Q: What does DFT (PBEsol) give for hexagonal Ca3Ag in P-6m2?
A: The C33 is 48.06 GPa, the C44 is 12.42 GPa, the directionally averaged bare plasma frequency is 3.741 eV, the basal-plane Drude plasma energy ħω_p is 3.379 eV, the Drude plasma energy ħω_p along the c axis is 4.377 eV and the product of resistivity and electron mean free path, averaged over directions is 18.94 10⁻¹⁶ Ω m².

Task: estimate the DFT (PBEsol) result for smithsonite (ZnCO3) in R-3c.
Answer: C33 156.0 GPa, C44 43.48 GPa, Poisson's ratio (Voigt–Reuss–Hill average) 0.315, polycrystalline longitudinal sound velocity 6.785 km s⁻¹, transverse sound velocity v_t of the polycrystalline aggregate 3.524 km s⁻¹ and Debye temperature from elastic wave velocities 557.4 K

Q: What does DFT (PBEsol) give for CsLiO in P4/nmm?
A: The C33 is 9.42 GPa, the C44 is 4.21 GPa and the Poisson's ratio (Voigt–Reuss–Hill average) is 0.192.

Task: estimate the DFT (PBEsol) result for LiCa2NTe in P4/mmm.
Answer: C33 92.76 GPa, C44 48.71 GPa, Poisson's ratio (Voigt–Reuss–Hill average) 0.187, polycrystalline longitudinal sound velocity 5.597 km s⁻¹, transverse sound velocity v_t of the polycrystalline aggregate 3.474 km s⁻¹ and Debye temperature from elastic wave velocities 421.9 K

Task: estimate the DFT (PBEsol) result for tetragonal Y2ScCu3 in P4/mmm.
Answer: C33 130.9 GPa, C44 41.45 GPa, directionally averaged bare plasma frequency 4.856 eV, basal-plane Drude plasma energy ħω_p 5.082 eV, Drude plasma energy ħω_p along the c axis 4.369 eV and product of resistivity and electron mean free path, averaged over directions 11.35 10⁻¹⁶ Ω m²

Q: What does DFT (PBEsol) give for RbCd2BO3Cl2 in R32?
A: The C33 is 20.09 GPa, the C44 is 4.40 GPa, the highest phonon frequency at q = 0 for the cell used in the calculation is 1232 cm⁻¹, the Poisson's ratio (Voigt–Reuss–Hill average) is 0.336, the polycrystalline longitudinal sound velocity is 3.265 km s⁻¹ and the transverse sound velocity v_t of the polycrystalline aggregate is 1.623 km s⁻¹.

Q: What does DFT (PBEsol) give for hexagonal ScPtGa in P63/mmc?
A: The C33 is 155.1 GPa, the C44 is 41.99 GPa, the Poisson's ratio (Voigt–Reuss–Hill average) is 0.324, the polycrystalline longitudinal sound velocity is 4.521 km s⁻¹, the transverse sound velocity v_t of the polycrystalline aggregate is 2.308 km s⁻¹ and the Debye temperature from elastic wave velocities is 301.6 K.

Q: What does DFT (r2SCAN) give for hexagonal SnAs in P63/mmc?
A: The C33 is 176.2 GPa, the C44 is 47.31 GPa, the Poisson's ratio (Voigt–Reuss–Hill average) is 0.231, the polycrystalline longitudinal sound velocity is 4.414 km s⁻¹, the transverse sound velocity v_t of the polycrystalline aggregate is 2.610 km s⁻¹ and the Debye temperature from elastic wave velocities is 297.5 K.
In the lab, SnAs (Fm-3m) shows a Debye temperature of 204 K (single crystal, calorimetric, T^3 term of low-temperature specific heat).

Task: estimate the hybrid DFT (HSE06) result for tetragonal MgLa2YN in P4/mmm.
Answer: C33 40.44 GPa, C44 35.97 GPa, Poisson's ratio (Voigt–Reuss–Hill average) 0.258, polycrystalline longitudinal sound velocity 3.975 km s⁻¹, transverse sound velocity v_t of the polycrystalline aggregate 2.268 km s⁻¹ and Debye temperature from elastic wave velocities 254.4 K

Task: estimate the hybrid DFT (HSE06) result for tetragonal SrMgGa3 in I-4m2.
Answer: C33 107.7 GPa, C44 46.32 GPa, Poisson's ratio (Voigt–Reuss–Hill average) 0.184, polycrystalline longitudinal sound velocity 4.611 km s⁻¹, transverse sound velocity v_t of the polycrystalline aggregate 2.870 km s⁻¹ and Debye temperature from elastic wave velocities 334.6 K

Task: estimate the hybrid DFT (HSE06) result for WPd2In in P4/mmm.
Answer: C33 251.9 GPa, C44 82.90 GPa, Poisson's ratio (Voigt–Reuss–Hill average) 0.324, polycrystalline longitudinal sound velocity 4.660 km s⁻¹, transverse sound velocity v_t of the polycrystalline aggregate 2.376 km s⁻¹ and Debye temperature from elastic wave velocities 314.2 K

Q: What does DFT (PBEsol) give for hexagonal TiCoSi in P63mc?
A: The C33 is 222.0 GPa, the C44 is 83.47 GPa, the directionally averaged bare plasma frequency is 3.231 eV, the basal-plane Drude plasma energy ħω_p is 3.100 eV, the Drude plasma energy ħω_p along the c axis is 3.477 eV and the product of resistivity and electron mean free path, averaged over directions is 11.86 10⁻¹⁶ Ω m².